compound & space group & system & functional & computed band gap [eV] & experiment \\
\hline
rhombohedral cesium germanium bromide & R3m & (0001)-plane biaxial strain: +2%, cell clamped out of plane & DFT (PBE) & 1.67 & - \\
titanium orthosilicate & F$\bar{4}$3m & - & PBE+U & 4.10 & - \\
ScSbGe$_2$Te$_2$ & P4mm & ε$_{biax}$ = +1% in the (001) plane & r2SCAN meta-GGA & 0.00 & - \\
BaAlBO$_3$F$_2$ & P$\bar{6}$2c & (0001)-plane biaxial strain: -1.5%, cell clamped out of plane & PBE0@PBE & 9.26 & unstrained BaAlBO3F2 (P-62c): optical gap 7.52 eV (UV absorption edge) \\